DFT results

formula & symmetry & system & method & remark & result & lab value \\
\hline
Al$_{6}$As$_{5}$Sb & #8 & - & PBEsol & - & ΔE$_{f}$ -0.1 eV atom⁻¹ & - \\
Rb2Na2SeTe & P4mm & - & r2SCAN & - & electron effective mass 0.26 m₀ & - \\
C$_{2}$GePb$_{5}$ & #160 & - & optPBE-vdW & - & electronic density of states near the Fermi level (within about 0.2 eV) 0.346 states/eV per atom & - \\
AsCdPPb & #160 & - & LDA & - & atomic volume 27 A^3/atom & - \\
NaLi2F3 & I4/mmm & - & PBEsol & without LO-TO splitting & ω$_{max}$(Γ) 516 cm⁻¹ & - \\
AuTaZn$_{2}$ & #225 & - & HSE06 & - & electronic density of states near the Fermi level (within about 0.2 eV) 0.480 states/eV per atom; average band velocity magnitude at E$_{F}$ 4.330 10⁵ m/s & - \\
KBe2BO3F2 & R32 & -2.25% biaxial strain in the (10-10) plane & PBEsol & - & atomic volume 11 A^3/atom & unstrained KBe2BO3F2 (R32): volume = 11.78 Å³/atom (diffraction) \\
Co$_{2}$PdSn$_{4}$ & #166 & - & SevenNet-0 (machine-learned potential) & - & atomic volume 19 A^3/atom & - \\
Au$_{2}$CsF$_{3}$ & #71 & - & r2SCAN+SOC & doubtful: the gap is so narrow that the bands may be crossed or inverted & calculated band gap 0.1 eV & - \\
HfSe$_{2}$Te$_{2}$W & #187 & - & r2SCAN+rVV10 & - & atomic volume 25 A^3/atom & - \\
BBaO$_{3}$ & #1 & - & SevenNet-0 (machine-learned potential) & - & atomic volume 17 A^3/atom & - \\
AuPdTi & #107 & - & PBEsol & - & atomic volume 16 A^3/atom & - \\
ordered AlAs$_{0.4}$Sb$_{0.6}$ & #166 & - & HSE12 & - & atomic volume 21 A^3/atom & - \\
SSr$_{3}$Te$_{2}$ & #164 & - & LDA & - & min. optical phonon freq. at Γ (imag. as negative) 70.62 cm⁻¹ & - \\
BiCrF$_{6}$ & #148 & - & r2SCAN50 & - & atomic volume 16 A^3/atom & - \\
Co$_{2}$GaMg$_{3}$ & #123 & - & PBEsol & - & calculated band gap 0.0 eV & - \\